Computed values

CdCl2-type NiCl2 (R-3m) by HSEsol -> calculated VBM–CBM gap 3.83 eV [measured: band gap = 4.7 eV]
Ga$_{2}$AlAs$_{3}$ (Cm), -1.5% [100] uniaxial strain by DFT (PBE) -> calculated VBM–CBM gap 0.51 eV
GaInBN$_{3}$ (P3m1) by GW (G0W0 from PBE) -> calculated VBM–CBM gap 1.53 eV
K$_{2}$CdSiSe$_{4}$ (I$\bar{4}$) by LAK -> calculated VBM–CBM gap 2.65 eV
Al2PAs (Pmn21) by hybrid DFT (HSE06) -> calculated VBM–CBM gap 2.14 eV
W2MoO9 (Cmmm), at 2.5 GPa by HSE06@PBE -> calculated VBM–CBM gap 1.84 eV
NaLiPNbS$_{6}$ (R3) by DFT (PBE) -> calculated VBM–CBM gap 0.74 eV
CsH$_{2}$SbO$_{4}$ (P2$_{1}$), (001) in-plane biaxial strain of -1.5% by HSE06@PBE -> calculated VBM–CBM gap 4.51 eV
defect chalcopyrite ZnGa$_{2}$Se$_{4}$, under +2.25% shear between [110] and [001] by HSE06@PBE -> calculated VBM–CBM gap 2.31 eV [measured: unstrained ZnGa2Se4 (I-4): band gap = 2.47 eV (powder, 295 K, diffuse reflectance)]
SnSiS2Se2, sheet by PBEsol+D3(BJ) (remark: doubtful: the gap is so narrow that the bands may be crossed or inverted) -> calculated VBM–CBM gap 0.12 eV
In2AlP3 (P3m1), on the lattice of In2AlAs3 by PBE0 -> calculated VBM–CBM gap 1.76 eV
Zr5Al2C3 (R-3m), +1.6% biaxial strain in the (11-20) plane by r2SCAN+D3(BJ) -> calculated VBM–CBM gap 0.00 eV
GeSn$_{5}$N$_{8}$ (F$\bar{4}$3m) by DFT (PBE) -> calculated VBM–CBM gap 0.41 eV
InSc$_{3}$O$_{6}$ (Cm) by vdW-DF2 -> calculated VBM–CBM gap 2.92 eV
Al$_{4}$O$_{5}$ (Cmcm), at p = 5 GPa by HSE06@PBE -> calculated VBM–CBM gap 1.67 eV
W$_{3}$Se$_{5}$Te, isolated sheet by PBE0@PBE -> calculated VBM–CBM gap 2.52 eV
Ru$_{3}$NiSi$_{4}$ (Pm), lattice parameters set to Pt$_{3}$NiSi$_{4}$ values by DFT (PBEsol) -> calculated VBM–CBM gap 0.00 eV
CdSiN$_{2}$ (R3m), +1% biaxial strain parallel to (0001), zero out-of-plane strain by DFT (PBEsol) -> calculated VBM–CBM gap 0.00 eV
InGaP$_{2}$ (P3m1), (0001) in-plane biaxial strain of +1.6% by HSE06@PBE -> calculated VBM–CBM gap 1.01 eV [measured: unstrained InGaP2 (phase not stated): band gap = 1.8 eV]
Bi2Sb2P3Br3 (Cm), on the lattice of Bi2Sb2P3I3 by DFT (r2SCAN) -> calculated VBM–CBM gap 0.00 eV
Pb$_{2}$SnTiO$_{6}$ (R3m), +1.6% [0001] uniaxial strain by GLLB-SC -> calculated VBM–CBM gap 4.17 eV
Sn2GeSi (Pm), -2% uniaxial strain along [001] by DFT (PBE) -> calculated VBM–CBM gap 0.00 eV
MgHgSe2 (R3m), -1.6% biaxial strain in the (0001) plane by DFT-LDA (remark: doubtful: the gap is so narrow that the bands may be crossed or inverted) -> calculated VBM–CBM gap 0.07 eV
Ti$_{3}$VO$_{8}$ (Cmmm), (001) in-plane biaxial strain of +2.4% by WC -> calculated VBM–CBM gap 0.00 eV
W$_{3}$NbS$_{7}$Se (P3m1) by DFT (PBE) -> calculated VBM–CBM gap 0.00 eV
CdPb$_{6}$Se$_{2}$Te$_{5}$ (R3m), lattice parameters set to CdHg$_{6}$Se$_{2}$Te$_{5}$ values by DFT (PBE) (remark: doubtful: the gap is so narrow that the bands may be crossed or inverted) -> calculated VBM–CBM gap 0.10 eV
HgZn$_{2}$S$_{3}$ (P3m1), +1% biaxial strain parallel to (0001), zero out-of-plane strain by DFT-LDA -> calculated VBM–CBM gap 0.40 eV
type-VIII clathrate Si by DFT (PBEsol) -> calculated VBM–CBM gap 1.27 eV [measured: Si (Fd-3m): band gap = 1.11 eV (300 K)]
Sc4AlN5 (Immm), +0.8% biaxial strain in the (010) plane by DFT (PBEsol) (remark: doubtful: the gap is so narrow that the bands may be crossed or inverted) -> calculated VBM–CBM gap 0.12 eV
cubic BaTiO$_{3}$ (Pm$\bar{3}$m) by vdW-DF-C09 -> calculated VBM–CBM gap 1.77 eV [measured: band gap = 3.41 eV (thermal gap from high-temperature equilibrium conductivity (above 600 C), conductivity minimum vs PO2)]
HfO2 (P42/nmc) by SCAN -> calculated VBM–CBM gap 5.18 eV [measured: HfO2 (amorphous): band gap = 5.7 eV (electron energy loss spectroscopy)]
Cu3AsS4 (Pmn21), -1.6% biaxial strain in the (001) plane by PBEsol0 -> calculated VBM–CBM gap 1.80 eV [measured: unstrained Cu3AsS4 (Pmn21): band gap = 1.24 eV]